First-principles data

At the GW (G0W0 from PBE) level, LiH (space group Fm-3m) (+3% uniaxial strain along [110], other dimensions held) shows a calculated minimum direct band gap of 4.818 eV.
At the GFN1-xTB (tight binding) level, ordered Ge0.5Si2.5N4 (space group Pm, no. 6) (-1.2% biaxial strain in the (010) plane) shows a hole effective mass (harmonic mean over directions) of 1.811 m0, an E_strained − E_unstrained of 4.048 meV atom⁻¹ and an average in-plane normal stress (+ tensile, − compressive) of -4.721 GPa.
At the PBEsol level, Pb2ZrGeN4 (space group Cm, no. 8) (at 5 GPa) shows a conduction-band effective mass of 0.49 m0.
At the WC level, MoSi (space group P2_13, no. 198) shows a D(E) averaged from about 0.2 eV below to about 0.2 eV above EF of 0.675 states/eV per atom.
At the HSE06@PBE level, trirutile-type MgTa2O6 shows a calculated minimum direct band gap of 4.705 eV. Experimentally, it has an optical gap of 4.28 eV (at an unstated temperature, from the absorption edge in transmission, on a single crystal).
According to HSE06@PBE, a sheet of In4SSe2Te3 (on the lattice of Sb4SSe2Te3) has a calculated band gap of 0.84 eV.
According to PBEsol, Hf2Rh (space group I4/mcm, no. 140) (-1% biaxial strain in the (100) plane) has a cell volume per atom of 18.9 Å³/atom.
According to PBE, Ge2SiC (space group Pmm2, no. 25) has a calculated band gap of 0.00 eV.
According to LDA, HfSn2GeO8 (space group Cmm2, no. 35) (+3% uniaxial strain along [100]) has a cell volume per atom of 11.5 Å³/atom.
According to MS2, BaSrHf2O6 (space group Fm-3m) (remark: doubtful: it includes the strain energy of another functional's geometry) has an E_form of -3.55 eV/atom.
At the r2SCANh level, Y2HfGeO7 (space group Cm) (at 2.5 GPa) shows a calculated band gap of 3.74 eV.
At the MACE-MPA-0 (machine-learned potential) level, Ag2AuSn (space group P3m1, no. 156) shows a cell volume per atom of 20.3 Å³/atom.
At the r2SCAN+rVV10 level, Ge2BiGaTe5 (space group P3m1, no. 156) (+2% uniaxial strain along [1-100]) shows a cell volume per atom of 29.4 Å³/atom.
According to LDA, Mg2SnSiN4 (space group I-4, no. 82) has a calculated band gap of 2.35 eV.
At the PBE level, alpha-KHF2 (-1.5% uniaxial strain along [100]) shows an E_strained − E_unstrained of 0.500 meV atom⁻¹ and a longitudinal stress in uniaxial tension (+) or compression (−) of -0.528 GPa.
At the PET-OMat-S (machine-learned potential) level, AuGeN (space group P6_3mc, no. 186) (remark: doubtful: it relaxed to a cell whose proportions differ from the given one's by over 8%) shows an E_form of 0.30 eV/atom.
At the PBE+D3(BJ) level, GaTe (space group R3m, no. 160) shows a density ρ of 5.495 g cm⁻³, a ⟨dNN⟩ of 2.561 angstrom, a lattice parameter along the a axis of 4.083 angstrom, a length of lattice vector c of 24.78 angstrom and an average distance from the Te site to its 3 nearest neighbors of 2.681 angstrom. Experiment gives GaTe (monoclinic, C2/m) a density of 5.44 g/cm³.
According to revPBE, InScAl2Sb4 (space group Pmm2, no. 25) has a cell volume per atom of 34.1 Å³/atom.
According to PBE, KAg2AsO4 (space group I-42m) (+3% uniaxial strain along [110]) has an E_strained − E_unstrained of 1.472 meV atom⁻¹ and a longitudinal stress in uniaxial tension (+) or compression (−) of 0.964 GPa.
At the PBE level, CaVO2Se (space group Amm2, no. 38) shows a density ρ of 4.208 g cm⁻³, a ⟨dNN⟩ of 2.131 angstrom, a lattice parameter along the a axis of 5.081 angstrom, a b of 5.593 angstrom, a length of lattice vector c of 5.609 angstrom and an average distance from the V site to its 2 nearest neighbors of 1.760 angstrom.
According to PBE, FeCoMn2 (space group Fm-3m, no. 225) (on the lattice of FeCoPd2) has a magnetization M of 1.79 μB/atom.
According to RPBE, half-Heusler LaPtBi (space group F-43m) (remark: without LO-TO splitting) has a highest Γ-point phonon frequency of 122 1/cm.
At the PBE level, B2 NiZr shows an E_form of -0.37 eV/atom. In the lab, NiZr (Cmcm) shows a formation enthalpy of -101 kJ/mol (298 K, direct synthesis calorimetry).
According to AM05, HfTi2Ta3N6 (space group Pmm2, no. 25) (-0.75% uniaxial strain along [001]) has a calculated band gap of 0.00 eV.
According to PBEsol, MoSn (space group P6_3mc, no. 186) has a density ρ of 8.080 g cm⁻³, a ⟨dNN⟩ of 2.632 angstrom, a lattice parameter along the a axis of 4.371 angstrom, a length of lattice vector c of 10.66 angstrom and an average distance from the Mo site to its 4 nearest neighbors of 2.679 angstrom.
According to SCAN, a 2D sheet of HfSn2S5Se (-0.75% biaxial strain in its plane) (remark: doubtful) has an electron affinity (EA) of 5.59 eV.
According to PBEsol, Zr2FeBiTe2 (space group P-4m2) (-3% biaxial strain in the (001) plane) has a lattice parameter along the a axis of 3.820 angstrom, a length of lattice vector c of 8.828 angstrom, a density ρ of 9.053 g cm⁻³, a ⟨dNN⟩ of 2.837 angstrom, a shortest Te–X distance (X in the first shell) of 2.905 angstrom and a distance from tellurium to the furthest atom in its first coordination sphere of 3.197 angstrom.
At the PBEsol level, BaPbZr2O6 (space group Cm, no. 8) shows a cell volume per atom of 14.6 Å³/atom.
At the PBEsol level, VWN2 (space group P-3m1) shows a cell volume per atom of 9.2 Å³/atom.
At the r2SCAN level, CuMgS2 (space group P-4m2, no. 115) shows a calculated band gap of 0.00 eV.
At the GLLB-SC level, PbCdSe2 (space group P3m1) shows a calculated minimum direct band gap of 2.545 eV.
According to PBE, Cu2CdZnO4 (space group Cm, no. 8) has a cell volume per atom of 13.1 Å³/atom.